{"formula": "orthorhombic zinc metavanadate", "sg": "#38", "case": "at p = 8 GPa", "experimental value": "ZnV2O6 (C2/m) at ambient pressure: highest zone-centre phonon 914 cm⁻¹ (powder, Raman)", "xc": "r²SCAN", "remark": "without LO-TO splitting", "top zone-centre optical mode [1/cm]": 1079}